CuAu-I ordered InGaAs₂ (P4̄m2, #115) by strained cells' levels (r2SCAN, without spin-orbit coupling) → holes' deformation potential 2.8 eV
Bi3OTe3 (P63/m), (11-21) surface by r2SCAN+rVV10 (remark: perhaps lowered by a distortion) → surface energy 0.35 J/m2
Sr₃AlO₄F (I4/mcm, #140) by r2SCAN+rVV10 → formation energy -3.42 eV/atom
Nb₂CuSi₂ (niobium copper silicide) (C2/m, #12) by r2SCAN+rVV10 → formation energy -0.54 eV/atom
Ga₂GeSe (I4̄2d, #122) by r2SCAN+rVV10 → theoretical band gap 0.88 eV
kesterite Cu₂ZnSiTe₄ by r2SCAN with the gap of HSE06, with independent particles → film's extinction coefficient k at 365 nm 1.63, film's refractive index n at 365 nm 3.74
PtPb2 (I4/mcm) by r2SCAN → shear modulus 16 GPa, Young's modulus 45 GPa
TiNi6Cu (P4/mmm), (110) surface by r2SCAN → surface energy 2.48 J/m2
NaLa₅Mg₄W₄O₂₄ (Cm, #8) by r2SCAN+rVV10 → theoretical band gap 3.46 eV
Sb₄S₅ (P2₁, #4) by a fit to the RPA's screening (on r2SCAN's bands) → inverse range of the screening 1.18 Å⁻¹
MgHgTe₂ (magnesium mercury telluride) (I4̄2d, #122) by HSE06 → theoretical band gap 1.57 eV
In₂BiP (indium bismuth phosphide) (I4̄2d, #122) by r2SCAN+rVV10 → formation energy -0.16 eV/atom
HgZn₄Se₅ (mercury zinc selenide) (R3m, #160), (112̄3)-oriented surface by r2SCAN+rVV10 → surface energy 0.53 J/m2
full-Heusler Ni₂MnSb by PBEsol (remark: the magnetic order is undecided) → largest atomic moment 3.43 μB, magnetisation 0.85 T, size of the spin polarisation at Fermi level 8 %, lead of parallel spins over the best other order 3 meV per magnetic atom [observed: saturation moment per atom = 0.8175 μB (low-temperature magnetization)]
InGaAl₂O₆ (indium gallium aluminum oxide) (C2/c, #15) by PBEsol, with HSE06's band energies (remark: not converged) → momentum relaxation time of holes 4 fs, weighted hole mobility, the mobility times the density-of-states mass to the power 3/2 17 cm²/(V s), ambipolar mobility 5.9 cm²/(V s)
EuGd3S4 (Pmmm), temperature: 300, mass of: S, mass: 128.0 by Boltzmann equation in r2SCAN, with S's mass set to 128 (remark: without scattering by electrons or spins; metallic, and in good metals electrons carry most of the heat; the lattice part leaves out scattering by electrons, so may be too high) → mean lattice thermal conductivity at 300 K by the Boltzmann equation in r2SCAN, with one element's mass changed 20.23 W/(m K), lattice thermal conductivity in its best direction at 300 K by the Boltzmann equation in r2SCAN, with one element's mass changed 22.66 W/(m K), lattice thermal conductivity in its worst direction at 300 K by the Boltzmann equation in r2SCAN, with one element's mass changed 18.79 W/(m K), ratio of the best direction's lattice thermal conductivity to the worst's at 300 K by the Boltzmann equation in r2SCAN, with one element's mass changed 1.21, mean lattice thermal conductivity with one isotope of each element at 300 K by the Boltzmann equation in r2SCAN, with one element's mass changed 21.22 W/(m K), lattice thermal conductivity along a at 300 K by the Boltzmann equation in r2SCAN, with one element's mass changed 19.23 W/(m K)
Ba5V3O13 (P63/m) by r2SCAN (remark: without LO-TO splitting) → highest zone-center phonon 882 cm-1
LiN (lithium nitride) (Immm, #71) by r2SCAN → magnetic moment 0.00 μB/atom
intermetallic BaIrIn₄ (Pmma, #51) by rev-vdW-DF2 → magnetic moment 0.00 μB/atom
Dy₂VO₅ (dysprosium vanadium oxide) (Pnma, #62) by r2SCAN+U, with PBEsol+U's ε∞ → static dielectric constant 13.2
intermetallic DyAuIn₂ (Cmcm, #63) by r2SCAN → logarithmic mean energy of the phonons that couple in r2SCAN 7.5 meV, London penetration depth without defects in r2SCAN 61 nm, coherence length without defects in r2SCAN 1836 nm, product of λ and the phonons' mean square energy in r2SCAN 44 meV², depairing current density without defects 1.5 MA/cm²
Al₂GeTe (I4̄2d, #122) by r2SCAN+rVV10 → lattice thermal conductivity along a at 300 K by the Boltzmann equation in r2SCAN 23.39 W/(m K), lattice thermal conductivity along b at 300 K by the Boltzmann equation in r2SCAN 23.39 W/(m K), lattice thermal conductivity along c at 300 K by the Boltzmann equation in r2SCAN 21.54 W/(m K), free path beyond which half of the heat is carried at 300 K by the Boltzmann equation in r2SCAN 357.1 nm, mean lattice thermal conductivity with one isotope of each element at 300 K by the Boltzmann equation in r2SCAN 24.02 W/(m K), share of the heat-carrying phonons' scattering that is by four-phonon collisions at 300 K by the Boltzmann equation in r2SCAN 9.3 %
TaReSi (P-62m) by r2SCAN+rVV10 → magnetic moment 0.00 μB/atom
Cu2GeTe2Se (Cmc21), (010) surface by r2SCAN+rVV10 → surface energy 0.41 J/m2